Simulation summary

[PBEsol0] rhombohedral AgIn4I5 (silver indium iodide) (R-3m): calculated band gap = 1.86 eV
[DFT-PBEsol] Cr5B3 (I4/mcm), -0.75% biaxial strain in the (001) plane: volume per atom = 8.8 Å^3/atom [experimental value: unstrained Cr5B3 (I4/mcm): volume = 9.91 Å³/atom (diffraction)]
[hybrid DFT (HSE06)] tetragonal Li2 Mn1 Si1 Te4 (I-42m), in the unit cell of MgLi2SiTe4: magnetization M = 0.62 μB/atom
[evGW0@r2SCAN] 2H-YCuO2 (P63/mmc): calculated smallest direct gap = 4.302 eV, median optical transition energy = 8.786 eV
[HISS] tetragonal MnRu2As (manganese ruthenium arsenide) (P4/mmm), parallel spins: calculated band gap = 0.00 eV
[PBEsol+DMFT] B20 RuSi: highest long-lived on-site d-electron moment in the paramagnetic (PM) phase = 0.000 μ_B, maximum short-time (τ = 0) d-shell moment = 1.419 μ_B
[DFT-PBEsol] ZrPd2Si3 (I4/mmm): E_form = -0.69 eV atom⁻¹
[BEEF-vdW] orthorhombic intermetallic W2RuAg (Pmm2), at a pressure of 4 GPa: volume per atom = 15.5 Å^3/atom
[revTPSS] monoclinic Ti2Cr2C3 (titanium chromium carbide) (C2/m): calculated band gap = 0.00 eV
[MACE-MPA-0 (machine-learned potential)] Sc2PdGa2 (Amm2): lowest zone-centre optic mode frequency (negative when imaginary) = 83.69 cm⁻¹
[DFT (r2SCAN)] orthorhombic intermetallic FeIr2Co (Pmmn), +1% equibiaxial strain in (001) (remark: doubtful): E_strain = 3.723 meV per atom, average in-plane normal stress (+ tensile, − compressive) = 4.479 GPa
[DFT-PBEsol] orthorhombic Al2 As2 Ga1 P1 (Imm2), ε_biax = -3% in the (100) plane, all other strains zero: E_strain = 24.73 meV per atom, average in-plane normal stress (+ tensile, − compressive) = -6.280 GPa
[rVV10] triclinic C24H15NF6O8S8 (P-1) (remark: doubtful): direction-averaged hole mass m_h (harmonic mean) = 1.763 m_e
[DFT-PBEsol] orthorhombic intermetallic TaTiIr10 (Pmmm): volume per atom = 14.3 Å^3/atom
[DFT (r2SCAN)] hexagonal close-packed Al, strained +3.6% in shear between [0001] and [11-20] (remark: doubtful: the k-mesh, or the interpolation on it, may be too coarse): E_strain = 2.504 meV per atom, shear stress component = 1.091 GPa
[DFT-PBEsol] LiNbO3-type LiTaO3, strained +2.25% in shear between [0001] and [11-20]: electron band mass = 0.87 m_e
[DFT (r2SCAN)] rhombohedral Cd1 F6 Si1 (R-3): electron band mass = 0.60 m_e
[DFT (r2SCAN)] orthorhombic Pd3S (palladium sulfide) (Cmcm), uniaxial strain ∥ [100]: -1.5%: density of electronic states g(E) within roughly 0.2 eV on either side of the Fermi level = 0.335 states/eV per atom, E_strain = 1.521 meV per atom, tension-positive uniaxial stress = -2.212 GPa
[SG4] tetragonal LiAgCrO4 (lithium silver chromium oxide) (I-4): strong optical absorption onset E_onset at 10 μm⁻¹ = 1.846 eV, R at 589 nm = 30.01 %, real refractive index (589 nm) = 2.998, extinction coefficient at 589 nm = 1.073, real refractive index (193 nm) = 1.734, extinction coefficient at 193 nm = 1.010
[HSE12s] SrAgIn (P-62m): volume per atom = 28.0 Å^3/atom
[PET-OMat-S (machine-learned potential)] rhombohedral Al5 As4 Ga2 Sb3 (R3m): E_form = -0.28 eV atom⁻¹
[DFT (r2SCAN)] SrZnBiH (P3m1): isotropic shear modulus μ (Hill approximation) = 29.81 GPa, Hill Young's modulus E_H = 72.79 GPa, elastic stiffness coefficient c11 = 101.6 GPa, elastic stiffness coefficient c12 = 30.43 GPa, elastic stiffness coefficient c13 = 20.37 GPa
[PBEsol+SOC] tetragonal intermetallic MgFeSn (P4/nmm), +−+− spin arrangement: maximum local spin moment = 2.089 μ_B, magnitude of the largest atomic orbital magnetic moment = 0.127 μ_B, energy relative to the FM-initialized state = 79.12 meV per Fe atom
[DFT-PBEsol] tetragonal Ge3 O8 Zr1 (P-42m) (remark: doubtful): static ε_r = 28.6